First-principles data

When La2Rh4Ga3Al intermetallic (P-4m2) is calculated with r2SCAN, the density of states within about 0.4 eV of the Fermi level is 0.519 states/eV per atom. When a (100)-oriented slab of potassium gold bromide (KAuBr3) (about 11 Å thick (on the ordered crystal's own axes)) is calculated with BLYP+D3(BJ), the ionization potential is 5.25 eV. We ran v2-sregTM on substitutional Ir on the Si site in AlB2-type YSi2 (1 in 24) and found that its density of states within about 0.4 eV of the Fermi level is 0.456 states/eV per atom. When a (010) slab of magnesium nickel phosphide (MgNi5P2) (Immm) (9.6 Å film) is calculated with BEEF-vdW (remark: doubtful: it includes the strain energy of another functional's geometry), the surface energy is 1.64 J/m². When Ba3In2O5Cl2 (I4/mmm) is calculated with r2SCAN, the lattice constant a is 4.255 Å and the lattice constant c is 25.12 Å. In experiments on it, a = 4.236, c = 24.929 Å (diffraction). We ran r2SCAN+rVV10 on substitutional Tl on the Sn site in alpha-SnO (P4/nmm) (1 in 16) and found that its substitution energy is 0.49 eV. We ran LDA on a (010) slab of CoFe intermetallic (Cmme) (4.0 Å film) and found that its density of states within about 0.2 eV of the Fermi level is 1.110 states/eV per atom, its spin polarisation near the Fermi level is -60.79 % and its largest spin moment on one atom is 2.675 μB. When a (110) slab of tin platinum germanide (SnPtGe) (F-43m) (8.8 Å film) is calculated with r2SCAN+SOC, the surface energy is 0.68 J/m². We ran PET-OMat-S (machine-learned potential) on substitutional Au on the Al site (next to 8 Al and 4 Ti) in HfGa2-type TiAl2 (1 in 16) and found that its substitution energy is -0.31 eV. We ran r2SCAN+D3(BJ)-ATM on a neutral Al vacancy (site 1 of 6) in Al6P3As2Sb (Cm) (36-atom cell) and found that its net spin moment of the cell is 1 μB and its largest spin moment on one atom is 0.140 μB. When a two-dimensional crystal of zirconium sulfide (ZrS2) (R-3m) (2 layers) is calculated with r2SCAN+D3(BJ), the ionization potential is 6.77 eV. In the lab, ZrS2 (P-3m1) shows an ionisation energy of 6.9 eV (single crystal, (001) face, photoemission threshold). When Mo substituting for Mn in MnCo2Ge (Fm-3m) (1 in 8) is calculated with LDA, the density of states within about 0.4 eV of the Fermi level is 0.680 states/eV per atom, the spin polarisation near the Fermi level is -0.40 %, the net spin moment of the cell is 38.34 μB and the largest spin moment on one atom is 2.953 μB. When copper tin gallium oxide (CuSn2GaO4) (C2/m) is calculated with HSE06, the formation energy is -1.24 eV per atom. When Mg4SiGe (P4/mmm) is calculated with PET-OMat-S (machine-learned potential), the elastic Debye temperature is 487.0 K. When a neutral Zn self-interstitial in strontium zinc phosphide (SrZn2P2) (P-3m1) (30-atom cell, from the pure elements) is calculated with HSE06 (remark: doubtful: it includes the strain energy of another functional's geometry), the formation energy is 2.78 eV. We ran r2SCAN+rVV10 on a sheet of SrBiSe2F (remark: doubtful: the cell's symmetry or starting geometry may have kept it from a lower structure) and found that its ionization potential is 5.37 eV. When a (100) slab of magnesium beryllium tin arsenide (MgBeSn2As4) (I-4) (8.7 Å film) is calculated with HSE06, the theoretical band gap is 1.10 eV. We ran PBEsol+DMFT on a neutral Sn self-interstitial in titanium tin oxide (Ti6Sn2O) (P-3m1) (27-atom cell) and found that its largest lasting moment of a d shell in the paramagnet is 0.229 μB and its largest instantaneous moment of a d shell is 1.697 μB. When a (100) slab of vanadium silver oxide (V2AgO6) (P-1) (6.9 Å film) is calculated with HISS (remark: doubtful), the net magnetic moment is 0.11 μB per atom. We ran r2SCAN+SOC on a (10-11) slab of La2Pd6Zn intermetallic (P-3m1) (7.6 Å film) and found that its work function is 2.82 eV. We ran LDA on I substituting for Se in Mo2SSeTe2 (P1) (1 in 6) (remark: doubtful: it includes the strain energy of another functional's geometry) and found that its substitution energy is 1.44 eV. When scandium tantalum germanide (Sc10TaGe5) (Amm2) (middle pair) is calculated with PBEsol, the density of states within about 0.4 eV of the Fermi level is 0.837 states/eV per atom. When substitutional Ca on the Na site in NaO4I (C2/c) (1 in 4) is calculated with SCAN (remark: doubtful: it includes the strain energy of another functional's geometry), the substitution energy is -3.31 eV. We ran PBEsol on substitutional Ir on the Cu site in B2 PdCu (Pm-3m) (1 in 16) and found that its substitution energy is 1.27 eV. We ran r2SCAN+D3(BJ)-ATM+SOC on a neutral Zn self-interstitial in Cd2Zn3S2Se3 (Imm2) (30-atom cell, from the pure elements) (remark: doubtful: it includes the strain energy of another functional's geometry) and found that its formation energy is 2.53 eV. When a (010) slab of cobalt nickel telluride (CoNi2Te2) (Ibam) (15.5 Å film) is calculated with r2SCAN, the surface energy is 0.38 J/m². We ran BLYP on the (100) surface of CdHg2SSe2 (Cmc21) (19.2 Å film) (remark: doubtful: it includes the strain energy of another functional's geometry) and found that its surface energy is 0.03 J/m². When strontium yttrium silver selenide (Sr2YAgSe4) (P2/m) is calculated with HSE06, the theoretical widest gap near the Fermi level is 1.611 eV and the theoretical gap between filled and empty levels is 1.611 eV. We ran PBEsol on Cu2HgSnS4 (I-42m) and found that its theoretical band gap is 0.00 eV. In the lab, Cu2HgSnS4 (I-42m) shows a band gap of 0.83 eV (powder, UV/Vis/NIR diffuse reflectance). We ran HSE06 on a (110)-oriented Ca2Ge3O8 surface (C2/m) (5.1 Å film) and found that its theoretical smallest direct gap is 4.918 eV. We ran LDA on a (001)-oriented monoclinic MnGeO3 surface (7.7 Å film) (remark: not the ground state; doubtful: the gap is so narrow that the bands may be crossed or inverted) and found that its theoretical band gap is 0.11 eV. We ran PET-OMat-S (machine-learned potential) on CoGa2Al6 intermetallic (P-62m) and found that its volume is 16.0 Å³ per atom.